DFT results

tetragonal Ca2CoNi3P4 [P-4m2, tetragonal]; HSE06 hybrid DFT; D(E) averaged from about 0.4 eV below to about 0.4 eV above EF 0.266 states/eV per atom; spin polarisation near the Fermi level -0.08 %; maximum spin magnetic moment on a single atom 1.794 μB
Sr3CoIrO6 [R-3c]; r2SCAN meta-GGA; D(E) averaged from about 0.4 eV below to about 0.4 eV above EF 0.383 states/eV per atom; spin polarisation near the Fermi level -84.78 %; maximum spin magnetic moment on a single atom 2.710 μB; vs expt.: ordered moment 3.6 μB (for Co, 4 K, neutron powder diffraction)